PBE+D3(BJ) gives GaP (gallium phosphide) (R-3m) a frequency of the lowest Γ-point optical mode (negative values denote imaginary frequencies) of 67.41 1/cm.
PET-MAD-S 1.6 (machine-learned potential) predicts that B<sub>5</sub>N<sub>6</sub>Sb (Cm) (remark: doubtful: it includes the strain energy of another functional's geometry) has a formation energy per atom of -1.01 eV atom⁻¹.
DFT-PBEsol gives ilmenite-type LiNbO<sub>3</sub> (R-3) ((0001) in-plane biaxial strain of -2.25%, no out-of-plane cell relaxation) a theoretical minimum direct band gap of 3.939 eV. Experiment gives unstrained LiNbO3 (R3c) a smallest direct gap of 4.12 eV (optical absorption).
PBE+D3(BJ) predicts that ordered W<sub>0.5</sub>Mo<sub>0.5</sub>Se<sub>2</sub> (P-6m2) (under biaxial strain of +4.5% in the (0001) plane) has a cell volume per atom of 21.3 Å^3/atom.
DFT-PBEsol predicts that TiAlN<sub>2</sub> (titanium aluminum nitride) (P3m1) has a density of states within about 0.4 eV of the Fermi energy of 0.353 states/eV per atom, a spin polarisation near the Fermi level of 0.20 % and a maximum atom-resolved spin moment of 0.292 μB.
HSEsol predicts that InGaO3 (R32) has a theoretical E<sub>g</sub> of 2.92 eV. Experimentally, InGaO3 (β-Ga2O3 type, C2/m) has a band gap of 3.3 eV (approximate).
r²SCAN+D4 predicts that AlAsInSb (P3m1) (under biaxial strain of +1.5% in the (10-10) plane) has a cell volume per atom of 29.2 Å^3/atom.
DFT-r2SCAN gives rocksalt CSi (Fm-3m) a bulk elastic modulus of 263 GPa. As measured, CSi (cubic, F-43m) has a bulk modulus of 210 GPa (polycrystal, 293 K).